1. tetragonal Nb₄RuCo₄Ni (P4/mmm, tetragonal): PET-OMat-S (machine-learned potential) (remark: without LO-TO splitting) maximum zone-center phonon frequency (no LO-TO splitting) 215 cm-1
2. tetragonal Cu₅PO₄Te (P4/nmm, tetragonal): r2SCAN+D4 (remark: without LO-TO splitting) maximum zone-center phonon frequency (no LO-TO splitting) 1021 cm-1
3. rhombohedral Pt₄GeS₅ (R-3m, rhombohedral): PET-OMat-S (machine-learned potential) (remark: without LO-TO splitting) maximum zone-center phonon frequency (no LO-TO splitting) 254 cm-1
4. orthorhombic Hf₂MoCoIr₂Si₃ (Amm2, orthorhombic): MACE-MPA-0 (machine-learned potential) (remark: without LO-TO splitting) maximum zone-center phonon frequency (no LO-TO splitting) 359 cm-1
5. monoclinic Ca₂LaYMg₄Si₄ (C2/m, monoclinic): MACE-MPA-0 (machine-learned potential) (remark: without LO-TO splitting) maximum zone-center phonon frequency (no LO-TO splitting) 324 cm-1
6. cubic TiRhAgSn (F-43m, cubic): PBEsol (remark: without LO-TO splitting) maximum zone-center phonon frequency (no LO-TO splitting) 188 cm-1
7. Y2IrCu3 (R-3m): PET-OMat-S (machine-learned potential) (remark: without LO-TO splitting) maximum zone-center phonon frequency (no LO-TO splitting) 237 cm-1
8. tetragonal MnFeNi₆ (P4/mmm, tetragonal): MACE-MPA-0 (machine-learned potential) (remark: without LO-TO splitting) maximum zone-center phonon frequency (no LO-TO splitting) 268 cm-1
9. Ba5Al6 (P-6m2): PBEsol (remark: without LO-TO splitting) maximum zone-center phonon frequency (no LO-TO splitting) 314 cm-1
10. trigonal Lu₃As₂Se (P-3m1, trigonal): SevenNet-l3i5 (machine-learned potential) (remark: without LO-TO splitting) maximum zone-center phonon frequency (no LO-TO splitting) 190 cm-1
11. rhombohedral NiB₄ (R-3m, rhombohedral): HSE06 (remark: without LO-TO splitting) maximum zone-center phonon frequency (no LO-TO splitting) 978 cm-1
12. RuPt2CoGe2 (P-6m2): r²SCAN (remark: without LO-TO splitting) maximum zone-center phonon frequency (no LO-TO splitting) 281 cm-1
13. cubic Ti₃Ge (Pm-3n, cubic): PET-OMat-S (machine-learned potential) (remark: without LO-TO splitting) maximum zone-center phonon frequency (no LO-TO splitting) 314 cm-1
14. Cs₂AgBiBr₆ double perovskite, +3% biaxial strain in the (111) plane: PBEsol (remark: without LO-TO splitting) maximum zone-center phonon frequency (no LO-TO splitting) 167 cm-1 [lab value: unstrained Cs2AgBiBr6 (Fm-3m): highest zone-centre phonon = 177.3 cm⁻¹ (single crystal, multi-wavelength Raman spectroscopy)]
15. cubic YPo (Fm-3m, cubic): PBEsol (remark: without LO-TO splitting) maximum zone-center phonon frequency (no LO-TO splitting) 153 cm-1
16. tetragonal BaPbCoGe₂ (I4mm, tetragonal): HSE06 (remark: without LO-TO splitting) maximum zone-center phonon frequency (no LO-TO splitting) 218 cm-1